Compound & Space group & Case & Theory & Remark & Result & experiment \\
\hline
WCoCu & I4mm, tetragonal & - & AM05 & - & energy of formation 0.22 eV/atom & - \\
RuPt$_{4}$NiSi$_{4}$ & Amm2, orthorhombic & on the lattice of RuPt4NiGe4 & r2SCAN & - & mean distance to the nearest neighbour 2.501 Å; mean distance from the Si site to its first shell of neighbours 2.555 Å & - \\
Mn$_{2}$B & I4/mcm, tetragonal & at 8 GPa & PBEsol & - & density of states within about 0.2 eV of the Fermi level 0.784 states/eV per atom & - \\
MnNi$_{2}$Sb & P4/mmm, tetragonal & - & PET-OMat-S (machine-learned potential) & - & shear modulus (Hill average) 46.43 GPa; Young's modulus (Hill average) 118.7 GPa; elastic constant C11 136.9 GPa; elastic constant C12 31.59 GPa; elastic constant C13 85.60 GPa; elastic constant C33 164.6 GPa & - \\
Mg$_{3}$NbN$_{3}$ & Cmcm, orthorhombic & - & HSE06 & doubtful & hole mass (harmonic mean over directions) 0.057 m_e & - \\
LaAgSeSO$_{8}$ & P3m1, trigonal & -2.4% biaxial strain in the (0001) plane & r2SCAN & - & energy relative to the unstrained cell 6.617 meV/atom; mean in-plane stress, positive in tension -2.713 GPa & - \\
Hf2VS6 & R-3 & -3% biaxial strain in the (0001) plane & rev-vdW-DF2 & - & volume 19.4 Å³/atom & - \\
CaBi$_{2}$O$_{4}$ & Fd-3m, cubic & - & r2SCAN & - & bulk modulus 106 GPa & - \\
TiNbSb & I4mm, tetragonal & - & PBEsol & without LO-TO splitting & top optical phonon 241 cm-1 & - \\
HfMnIrGe & F-43m, cubic & - & LDA & without LO-TO splitting & top optical phonon 231 cm-1 & - \\
Mg$_{2}$HgBN$_{3}$ & I4/mmm, tetragonal & - & r2SCAN & - & elastic constant C33 162.7 GPa; elastic constant C44 36.13 GPa; Poisson's ratio (Hill average) 0.412 & - \\
Ba$_{2}$MnB$_{2}$O$_{6}$ & C2/m, monoclinic & spins alternating (001) planes & vdW-DF-cx & - & net moment 0.00 μB/atom & - \\
Pb$_{2}$CdSnTe$_{4}$ & Cmmm, orthorhombic & - & r2SCAN & - & volume 32.7 Å³/atom & - \\
Cu$_{2}$ZnGeSTe$_{3}$ & Amm2, orthorhombic & - & r2SCAN & - & longest distance from S to its first shell of neighbours 2.439 Å & - \\
Ba$_{3}$As$_{2}$S$_{8}$ & P-3m1, trigonal & -0.75% biaxial strain in the (0001) plane & PET-MAD-S 1.6+D3(BJ) (machine-learned potential) & - & energy relative to the unstrained cell 0.723 meV/atom; mean in-plane stress, positive in tension -0.615 GPa & - \\
CdSiO$_{3}$ & P2$_{1}$/c, monoclinic & - & HSE06 & - & computed band gap 4.42 eV & band gap 5.1 eV (powder, 10 K, synchrotron UV-VUV luminescence excitation edge) \\
Mo4W5 & C2/m & -1% biaxial strain in the (001) plane & PET-MAD-S 1.6 (machine-learned potential) & - & volume 15.7 Å³/atom & - \\
ZrVS$_{4}$ & P-3m1, trigonal & - & rVV10 & - & computed band gap 0.00 eV & - \\
Cd$_{3}$Hg$_{3}$SSe$_{5}$ & P3m1, trigonal & - & Stillinger-Weber (force field) & - & elastic constant C44 22.86 GPa; Poisson's ratio (Hill average) 0.298; longitudinal speed of sound in a polycrystal 3.586 km/s; transverse speed of sound in a polycrystal 1.923 km/s; elastic Debye temperature 212.1 K & - \\
Cs$_{2}$Ca$_{2}$H$_{2}$Cl$_{3}$F & Cmme, orthorhombic & - & SevenNet-0+D3(BJ) (machine-learned potential) & - & energy of formation -1.97 eV/atom & - \\
TiMo$_{3}$N$_{4}$ & P2/m, monoclinic & +3% biaxial strain in the (001) plane & PET-MAD-S 1.6 (machine-learned potential) & - & volume 10.3 Å³/atom & - \\
Cu6Fe2SnS8 & P-4m2 & - & r2SCAN & not the ground state & net moment 0.43 μB/atom & - \\
Ba$_{3}$CaS$_{4}$ & P4/mmm, tetragonal & - & DD-RSH-CAM & - & computed band gap 3.66 eV & - \\
Zn$_{2}$Mg$_{3}$S$_{4}$Se & R3m, rhombohedral & - & r2SCAN & - & energy of formation -1.32 eV/atom & - \\
TiGeO$_{4}$ & I-4, tetragonal & - & HSE06 & - & energy of formation -2.48 eV/atom & - \\
C$_{12}$H$_{4}$F$_{4}$Cl$_{2}$O$_{2}$ & P-1, triclinic & at 3 GPa & rVV10 & without LO-TO splitting & top optical phonon 3158 cm-1 & - \\
RbSc$_{2}$TlSe$_{4}$ & P-6m2, hexagonal & - & WC & - & hole mass (harmonic mean over directions) 0.512 m_e & - \\
CoNiAl$_{3}$ & Imm2, orthorhombic & -0.5% biaxial strain in the (100) plane & r2SCAN & - & lattice constant a 2.772 Å; lattice constant b 3.633 Å; lattice constant c 12.71 Å; density 5.155 g/cm³; mean distance to the nearest neighbour 2.389 Å; shortest distance from Co to its first shell of neighbours 2.381 Å & - \\
Sc$_{3}$AsSeS & Imm2, orthorhombic & -0.5% biaxial strain in the (001) plane & PBEsol & - & density of states within about 0.2 eV of the Fermi level 0.440 states/eV per atom; energy relative to the unstrained cell 0.516 meV/atom; mean in-plane stress, positive in tension -0.957 GPa & - \\
B19 TiPd & - & - & PBEsol & - & volume 15.1 Å³/atom & TiPd (Pm-3m): volume 16.08 Å³/atom (diffraction) \\
CaPdP & P6$_{3}$/mmc, hexagonal & - & MACE-MPA-0 (machine-learned potential) & without LO-TO splitting & top optical phonon 237 cm-1 & - \\
BaAl2TiO6 & R3 & R3 order with 67% unlike pairs & rigid-ion Morse (force field) & - & volume 13.8 Å³/atom & - \\